{"compound": "Ni3Zn2Al", "space_group": "P4/mmm, #123", "method": "DFT (PBE)", "shear modulus [GPa]": 54, "Young's modulus of elasticity [GPa]": 145}
{"compound": "TaON", "space_group": "P2_1/m, #11", "system": "compare: structure", "method": "RPBE", "GGA-RPBE atomic volume [Å^3/atom]": 11.20, "energy of formation E_f at the RPBE level [eV atom⁻¹]": -1.656, "measured": "TaON (P21/c): volume = 10.76 Å³/atom (diffraction)"}
{"compound": "rock-salt LaAs", "space_group": "Fm-3m, #225", "method": "derived from VASP (BEEF-vdW) and from the RPA on formation and cohesion (on PBEsol's orbitals)", "random-phase approximation energy of formation relative to the DFT value [eV atom⁻¹]": -0.09}
{"compound": "CoBrCl", "space_group": "I2_12_12_1, #24", "method": "r²SCAN+U", "ΔEf [eV atom⁻¹]": -0.85}
{"compound": "TaMnBe", "space_group": "Cmcm, #63", "method": "r2SCAN meta-GGA", "net magnetic moment μ [μB per atom]": 0.00}
{"compound": "ScIr3C", "space_group": "Pm-3m, #221", "method": "r2SCAN meta-GGA", "shear modulus [GPa]": 77, "Young's modulus of elasticity [GPa]": 212}
{"compound": "CrSeCl", "space_group": "I4_1md, #109", "method": "DFT (PBE)", "mean atomic volume [Å^3/atom]": 22.3}
{"compound": "Lu3CuAu2In3", "space_group": "P-62m, #189", "method": "r2SCAN meta-GGA", "density ρ [g/cc]": 11.66, "energy relative to the most stable decomposition products [meV/atom]": -34, "E_coh [eV atom⁻¹]": 4.15, "density of states at the Fermi energy [per eV per atom]": 0.26}
{"compound": "CaThN2", "space_group": "I4_1/amd, #141", "method": "r²SCAN+rVV10", "net magnetic moment μ [μB per atom]": 0.00}
{"compound": "layered LiCoO2", "space_group": "R-3m, #166", "method": "r2SCAN meta-GGA", "K0 [GPa]": 164, "measured": "bulk modulus = 149.2 GPa"}
{"compound": "CsCuCl2", "space_group": "P3_221, #154", "method": "HSE06 under pressure (with r²SCAN+rVV10's cells and pressures)", "change in the lowest direct HSE06 energy gap per unit volumetric strain [eV]": -1.49}
{"compound": "Ca2CoVO5", "space_group": "Ima2, #46", "method": "r²SCAN+U", "bulk modulus (K) [GPa]": 140, "shear modulus [GPa]": 57, "Young's modulus of elasticity [GPa]": 151}
{"compound": "KBa2Ta3O10", "space_group": "Amm2, #38", "method": "HSE06 hybrid DFT", "calculated minimum direct energy gap [eV]": 3.72}
{"compound": "SbAsBr5F3", "space_group": "P1, #1", "method": "r²SCAN+rVV10", "density ρ [g/cc]": 3.94, "energy relative to the most stable decomposition products [meV/atom]": 57, "E_coh [eV atom⁻¹]": 2.74}
{"compound": "CuAuS", "space_group": "Cmme, #67", "method": "HSE06+D3", "net magnetic moment μ [μB per atom]": 0.00}
{"compound": "FeO2", "space_group": "P-31m, #162", "method": "r²SCAN+U", "mean atomic volume [Å^3/atom]": 11.4, "measured": "FeO2 (P1): volume = 14.21 Å³/atom (diffraction)"}
{"compound": "TcCoB2", "space_group": "Pnma, #62", "method": "r2SCAN meta-GGA", "mean atomic volume [Å^3/atom]": 8.9}
{"compound": "AcNpO4", "space_group": "P21/c", "method": "DFT (PBEsol)", "mean atomic volume [Å^3/atom]": 15.3}
{"compound": "KAg2BS3", "space_group": "P-1, #2", "method": "r²SCAN+rVV10", "density ρ [g/cc]": 4.16, "E_coh [eV atom⁻¹]": 3.83}
{"compound": "LiMnTe2", "space_group": "P3_121, #152", "method": "r2SCAN meta-GGA", "density ρ [g/cc]": 5.49, "E_coh [eV atom⁻¹]": 3.02, "density of states at the Fermi energy [per eV per atom]": 0.305}
{"compound": "ErBi2O4I", "space_group": "P4/mmm, #123", "method": "DFT (PBE)", "remark": "4f levels left out", "calculated minimum direct energy gap [eV]": 1.82}
{"compound": "Sc3TiCu2Si3", "space_group": "Amm2, #38", "method": "r2SCAN meta-GGA", "ΔEf [eV atom⁻¹]": -0.67}
{"compound": "NaB2PO6", "space_group": "P2_1, #4", "method": "r2SCAN meta-GGA", "ΔEf [eV atom⁻¹]": -2.42}
{"compound": "FeIBrF", "space_group": "P-4m2, #115", "method": "r²SCAN with spin-orbit coupling in second variation", "orbital moment mL of the most magnetic atom calculated with r²SCAN [μ_B]": 0.061}
{"compound": "Li2YPd2As2", "space_group": "R-3m, #166", "method": "r2SCAN meta-GGA", "mean atomic volume [Å^3/atom]": 17.1}
{"compound": "shandite-type Ni3Pb2Se2", "space_group": "R-3m", "system": "compare: mixture", "method": "RPBE", "GGA-RPBE atomic volume [Å^3/atom]": 20.36, "energy of formation E_f at the RPBE level [eV atom⁻¹]": -0.203, "maximum atomic moment m_max at the RPBE level [μ_B]": 0.00, "measured": "volume = 18.59 Å³/atom (diffraction)"}
{"compound": "La2CuO3F2", "space_group": "Cccm, #66", "method": "r2SCAN meta-GGA", "calculated minimum direct energy gap [eV]": 1.07}
{"compound": "MnPt5As", "space_group": "P4/mmm", "method": "r2SCAN meta-GGA", "K0 [GPa]": 210}
{"compound": "RbPr2CuSe4", "space_group": "Cmcm, #63", "method": "DFT (PBE)", "remark": "4f moments left out", "net magnetic moment μ [μB per atom]": 0.00}
{"compound": "CsB2F7", "space_group": "C2, #5", "method": "r2SCAN meta-GGA", "density ρ [g/cc]": 2.56, "energy relative to the most stable decomposition products [meV/atom]": 12, "E_coh [eV atom⁻¹]": 5.07}
{"compound": "NaNbB4", "space_group": "P6/mmm, #191", "method": "DFT (PBE)", "net magnetic moment μ [μB per atom]": 0.00}
{"compound": "AlHTe", "space_group": "R-3", "method": "r2SCAN meta-GGA", "ΔEf [eV atom⁻¹]": -0.29}